Calculated properties

| crystal | symmetry | system | functional | remark | result | experimental value |
|---|---|---|---|---|---|---|
| CaHgSn2 | P4/mmm, no. 123 | - | PET-OMat-S (machine-learned potential) | - | c44 9.75 GPa; Poisson's ratio (Voigt–Reuss–Hill average) 0.336; aggregate compressional wave velocity VP 2.840 km/s; polycrystalline shear wave velocity 1.410 km/s; Debye temperature ΘD from the average sound velocity 158.2 K | - |
| BaPbZr2O6 | Pmm2 | -1% biaxial strain in the (001) plane | DFT-PBEsol | - | E_strained − E_unstrained 2.687 meV/atom; ⟨σ∥⟩ (tension positive) -2.716 GPa | - |
| SnMoS4 | Cm, no. 8 | - | r2SCAN+D3(BJ) | - | density of states N(E) averaged over approximately EF ± 0.2 eV 0.289 states/eV per atom | - |
| FeGa2Se4 | I-42m, no. 121 | - | PET-OMat-S (machine-learned potential) | - | incompressibility 37 GPa | - |
| Ag3Fe3MnO8 | R-3m, no. 166 | - | DFT-r2SCAN | - | net magnetization 0.80 μ_B/atom | - |
| indium | Pm-3m, no. 221 | at 1 GPa | DFT-PBEsol | - | volume per atom 26.3 Å³ per atom | In (I4/mmm) at ambient pressure: volume 26.14 Å³/atom (diffraction) |
| TiNb2MoN4 | P3m1, no. 156 | - | PET-MAD-S 1.6 (machine-learned potential) | - | incompressibility 252 GPa | - |
| ZnHg4S5 | I-4m2, no. 119 | - | PW91 | doubtful: it includes the strain energy of another functional's geometry | ΔHf -0.24 eV/atom | - |